HSE06@PBE predicts that a sheet of W$_3$MoO$_8$ has a calculated direct band gap of 2.632 eV.

DFT-PBEsol gives Co$_3$Cu$_4$Ga (P3m1) a net spin moment of 0.59 μB per atom.

MACE-MPA-0 (machine-learned potential) predicts that Mn2Ni4CdGa (R-3m) has a volume per atom of 13.1 Å3/atom.

DFT-PBEsol gives RuVO4 (Cmmm) a density of states within about 0.2 eV of the Fermi energy of 0.574 states/eV per atom.

DFT-PBEsol gives Ti$_2$TaNbB$_8$ (Pmmm) (-1.5% biaxial strain in the (100) plane) a first-shell Nb bond distance (max.) of 2.414 Å and a relative change in the (100) interplanar spacing of 0.595 %.

MACE-MPA-0 (machine-learned potential) gives TaNbN$_2$ (P3m1) a G$_{VRH}$ of 42.80 GPa, a Hill Young's modulus E$_H$ of 120.8 GPa, a single-crystal elastic constant C11 of 280.7 GPa, a single-crystal elastic constant C12 of 198.7 GPa, a single-crystal elastic constant C13 of 195.7 GPa and a single-crystal elastic constant C33 of 301.9 GPa.

SCAN gives Bi$_2$S$_3$ (bismuth trisulfide) (Pnma) (on the lattice of Bi2Se3) a calculated energy gap of 1.48 eV. When unstrained Bi2S3 (orthorhombic, Pnma) is measured, the band gap is 1.3 eV.

DFT-PBEsol gives In$_2$PAs (Ima2) an energy relative to the ordered R3m structure of -0.643 meV per atom.

PBEsol+D3 gives ZnSO$_4$ (anhydrous zinc sulfate) (F$\bar{4}$3m) (at 3 GPa) a calculated direct band gap of 4.845 eV.

DFT-PBEsol gives KNiF3 (P4/mmm) (at 1.5 GPa) a maximum atom-resolved spin moment of 1.640 Bohr magnetons. When KNiF3 (cubic, Pm-3m) at ambient pressure is measured, the ordered moment is 2.2 μB (for Ni, 4.2 K).

DFT-PBEsol predicts that InCuO (Cmme) (remark: doubtful) has a b-axis lattice constant of 8.509 Å and a c lattice constant of 4.037 Å.

DFT-PBE gives AuSbO$_2$ (R$\bar{3}$m) a volume per atom of 18.2 Å3/atom.

DFT-PBE gives AgCdN (P6$_3$/mmc) (remark: doubtful) a density of states within about 0.2 eV of the Fermi energy of 0.163 states/eV per atom.

DFT (LDA) predicts that In2GaAlP4 (P-4m2) (-1% biaxial strain in the (001) plane) has a CBM effective mass of 0.11 m₀.

SevenNet-0+D3(BJ) (machine-learned potential) gives TiBiO3 (R-3) (remark: doubtful: it relaxed to a cell whose proportions differ from the given one's by over 8%) a bulk modulus K of 47 GPa.

PBE+U gives Gd2PrCu2 (R-3) a ΔE$_f$ of -0.10 eV per atom.

DFT-PBEsol predicts that Al$_2$NP (P3m1) (+1.2% biaxial strain in the (0001) plane) has a volume per atom of 15.2 Å3/atom.

WC predicts that RbLiMgF$_4$ (P4/mmm) (remark: doubtful) has a hole effective mass (harmonic mean over directions) of 4.137 m₀.

SCAN gives LaAg$_2$ (P6/mmm) a density of states within about 0.2 eV of the Fermi energy of 0.751 states/eV per atom and a mean magnitude of the group velocity on the Fermi surface of 4.713 10⁵ m/s.

MACE-MPA-0 (machine-learned potential) gives In$_2$SeS (Pmn2$_1$) (+0.8% biaxial strain in the (001) plane) a volume per atom of 27.4 Å3/atom.

hybrid DFT (HSE06) predicts that TiSnS$_4$ (I$\bar{4}$m2) has a calculated direct band gap of 1.329 eV.

PET-MAD-S 1.6 (machine-learned potential) gives HfZr$_2$TiN$_4$ (Pmm2) a min. optical phonon freq. at Γ (imag. as negative) of 158.6 cm⁻¹.

DFT (r2SCAN) predicts that Ba2TiSnO6 (P4/mmm) (+1% biaxial strain in the (001) plane) has a calculated direct band gap of 2.443 eV.

GFN1-xTB (tight binding) gives GeSi11 (Cm) (+2.4% biaxial strain in the (001) plane) a calculated direct band gap of 0.628 eV.